1. cubic YGa3 (Pm-3m, cubic): r2SCAN meta-GGA B_0 73 GPa
2. hexagonal Sc2B2O (P63/mmc, hexagonal): r2SCAN meta-GGA B_0 192 GPa
3. monoclinic Na2AlSi3ON5 (P21, monoclinic): r2SCAN meta-GGA B_0 177 GPa
4. Zr3In5Te2 (I4/mmm): r2SCAN meta-GGA B_0 85 GPa
5. trigonal MgInIO6 (P321, trigonal): r2SCAN+rVV10 B_0 152 GPa
6. delta′-NbN (P63/mmc): r2SCAN meta-GGA B_0 334 GPa; vs lab value: NbN (hexagonal epsilon-NbN, P63/mmc): bulk modulus = 373.3 GPa (ceramic, 300 K, ultrasonic interferometry)
7. Ta6Pt8Be15 (Fm-3m): r2SCAN meta-GGA B_0 219 GPa
8. tetragonal Li2SrHfO4 (I-42m, tetragonal): r2SCAN meta-GGA B_0 80 GPa
9. tetragonal W2Be (I4/mcm, tetragonal): r2SCAN meta-GGA B_0 281 GPa
10. inverse spinel Mg2SnO4 (Imma, orthorhombic): r2SCAN meta-GGA B_0 147 GPa
11. tetragonal YRu2Si2 (I4/mmm, tetragonal): GGA-PBEsol B_0 163 GPa
12. hexagonal Hf6NiAlSb (P-62c, hexagonal): r2SCAN meta-GGA B_0 131 GPa
13. orthorhombic HoNi4Al (Cmmm, orthorhombic): r2SCAN meta-GGA B_0 155 GPa
14. tetragonal Li3Zn2Be8B3O16 (P-4, tetragonal): r2SCAN meta-GGA B_0 198 GPa
15. ZrTiSi (Fmmm): r2SCAN meta-GGA B_0 134 GPa
16. olivine Cd2GeO4: r2SCAN meta-GGA B_0 116 GPa
17. cubic Hf6Al2O (Fm-3m, cubic): r2SCAN meta-GGA B_0 136 GPa
18. hexagonal HfRe3CoIr3 (P-6m2, hexagonal): r2SCAN meta-GGA B_0 301 GPa
19. Mn2Fe3Be (P63/mmc): r2SCAN meta-GGA B_0 107 GPa
20. delta-TaN (Fm-3m, cubic): r2SCAN meta-GGA B_0 354 GPa; vs lab value: TaN (phase not stated): bulk modulus = 288 GPa
21. orthorhombic InAlN2 (Pna21, orthorhombic): r2SCAN meta-GGA B_0 174 GPa
22. tetragonal Ta8CoSi3 (P422, tetragonal): GGA-PBEsol B_0 229 GPa
23. rhombohedral InSn2ON3 (R-3m, rhombohedral): r2SCAN meta-GGA B_0 173 GPa
24. trigonal KZr2N3 (P-3m1, trigonal): r2SCAN meta-GGA B_0 138 GPa